Calculated properties

CsLiGeF$_{6}$ (C2, no. 5)
functional: PBEsol
volume per atom: 17 Å3/atom

SrYAuSe$_{3}$ (P2$_{1}$/m, no. 11)
functional: PET-OMAD-S (machine-learned potential)
volume per atom: 25 Å3/atom

Y$_{2}$ScIn$_{2}$ (P4/mbm, no. 127)
functional: MACE-MPA-0 (machine-learned potential)
volume per atom: 28 Å3/atom

HfZrPd$_{2}$Ge$_{2}$ (Pmn2$_{1}$, no. 31)
functional: PBEsol
volume per atom: 17 Å3/atom

ZrTi2Co6P6 (Fmmm)
functional: PBEsol
remark: doubtful: it relaxed to a cell whose proportions differ from the given one's by over 8%
volume per atom: 12 Å3/atom

SrPdZn (Pnma)
functional: HSE06
volume per atom: 23 Å3/atom

Pt$_{2}$Co$_{3}$Rh$_{5}$Ni$_{6}$ (Fmm2, no. 42)
functional: r2SCAN
volume per atom: 12 Å3/atom

Hf (Im-3m)
functional: SevenNet-0 (machine-learned potential)
volume per atom: 22 Å3/atom
observed: Hf (P63/mmc): volume = 22.38 Å³/atom (diffraction)

Pd$_{5}$Au (C2/m, no. 12)
functional: r2SCAN
volume per atom: 15 Å3/atom

TaMoSe$_{3}$Te (Cm, no. 8)
functional: r2SCAN+D3(BJ)
volume per atom: 23 Å3/atom

YMn₃Ga₄O₁₂ (No. 204)
functional: HSE06
remark: not the ground state
volume per atom: 10 Å3/atom

Ru$_{2}$IrRhCo$_{3}$ (Pm, no. 6)
functional: PET-OMat-S (machine-learned potential)
volume per atom: 13 Å3/atom

MgCu$_{2}$SiS$_{3}$Se (Cm, no. 8)
functional: HSE06
volume per atom: 20 Å3/atom

LaMn$_{2}$GeSi (I4mm, no. 107)
functional: SevenNet-0 (machine-learned potential)
volume per atom: 18 Å3/atom

SrNi$_{2}$ZnF$_{8}$ (Cmmm, no. 65)
functional: PET-OMat-S (machine-learned potential)
volume per atom: 14 Å3/atom

rock-salt ZrN (Fm-3m)
functional: r2SCAN
volume per atom: 12 Å3/atom
observed: volume = 11.99 Å³/atom (diffraction)

Ca$_{2}$SnSe$_{4}$ (Pbam, no. 55)
functional: PBEsol
volume per atom: 25 Å3/atom

CsRbPtBi$_{2}$ (Cmcm, no. 63)
functional: PET-OMat-S (machine-learned potential)
volume per atom: 41 Å3/atom

indium(II) selenide (InSe) (C2/m, no. 12)
functional: rev-vdW-DF2
volume per atom: 30 Å3/atom

Ga4AlP3As2 (F222)
functional: GFN1-xTB (tight binding)
volume per atom: 23 Å3/atom

InGeTe3 (P-31m)
functional: r2SCAN+D3(BJ)
volume per atom: 32 Å3/atom

ordered Sn$_{0.8}$Ge$_{0.2}$Te (I4, no. 79)
functional: HSE06
volume per atom: 31 Å3/atom

SnSi$_{2}$Ge$_{6}$C (Cm, no. 8)
functional: PBEsol
volume per atom: 21 Å3/atom

ScAgZn$_{4}$ (P6$_{3}$mc, no. 186)
functional: PBEsol
volume per atom: 15 Å3/atom

lutetium cobalt oxide perovskite
functional: CHGNet 0.3.0 (machine-learned potential)
volume per atom: 11 Å3/atom
observed: volume = 10.01 Å³/atom (diffraction)

BaSnS$_{3}$ (Pnma, no. 62)
functional: r2SCAN
volume per atom: 25 Å3/atom

Ba2CaAlGaP4 (Cm)
functional: HSE06
volume per atom: 25 Å3/atom

Pb$_{3}$Sn$_{2}$SSe$_{4}$ (I4/mmm, no. 139)
functional: MACE-MPA-0 (machine-learned potential)
volume per atom: 29 Å3/atom

Ca$_{2}$C$_{2}$At (C2/c, no. 15)
functional: r2SCAN
volume per atom: 23 Å3/atom

SrAu$_{2}$Sn$_{2}$ (P2$_{1}$/m, no. 11)
functional: r2SCAN
volume per atom: 25 Å3/atom

HfZr$_{3}$Ta$_{4}$Nb$_{4}$ (Cm, no. 8)
functional: PBEsol
volume per atom: 19 Å3/atom

Ca$_{2}$MgMoO$_{6}$ (Fm$\bar{3}$m, no. 225)
functional: PET-MAD-S 1.6 (machine-learned potential)
volume per atom: 12 Å3/atom